r2SCAN+U run on NaCaVF₅ [Pmc2₁, no. 26] finished: ΔEf = -3.4 eV/atom
GGA-PBE run on Li₂CePb₃ [P-3m1, no. 164] finished: max. atomic moment = 0.75 μB, volume magnetization μ0M = 0.00 T, Fermi-level spin polarization magnitude = 0.0 %, energy change from FM to the most stable non-FM ordering = -7 meV per magnetic atom
r²SCAN run on CuFeO₂ [P4₁2₁2, no. 92] finished: V/N = 12 Å^3/atom; vs observed: CuFeO2 (R-3m): volume 11.41 Å³/atom (diffraction)
HSE run on SrI2 [Pnma] finished: computed band-gap energy = 4.7 eV
r²SCAN run on Li2SrEuF6 [Fm-3m] finished: max. atomic moment = 6.86 μB, volume magnetization μ0M = 0.73 T, energy change from FM to the most stable non-FM ordering = 2 meV per magnetic atom
r²SCAN run on Ti₄SnB₄S [P-6m2, no. 187] finished: calculated density = 5.41 g/cm3, energy relative to competing phases = 19 meV/atom, energy of cohesion = 6.03 eV/atom, DOS at EF = 0.27 per eV per atom
r²SCAN run on KFeNiAs₂ [Pmma, no. 51] finished: calculated density = 4.82 g/cm3, energy of cohesion = 3.60 eV/atom, DOS at EF = 0.32 per eV per atom
GGA-PBE run on Co₆IrPd [Fm-3m, no. 225] finished: V/N = 12 Å^3/atom
r²SCAN run on Ba₂TiReO₆ [P6₃mc, no. 186] finished: ΔEf = -2.8 eV/atom
r²SCAN run on Lu₂Ru₂Rh₁₅ [R-3m, no. 166] finished: ΔEf = -0.1 eV/atom
r2SCANh run on LiSrP [P-6m2] finished: computed smallest direct gap = 1.96 eV, calculated density = 3.10 g/cm3, energy relative to competing phases = 91 meV/atom
r2SCANh run on Sr₄Lu₆O₁₃ [C2/m, no. 12] finished: computed smallest direct gap = 4.48 eV, calculated density = 8.12 g/cm3, energy relative to competing phases = 47 meV/atom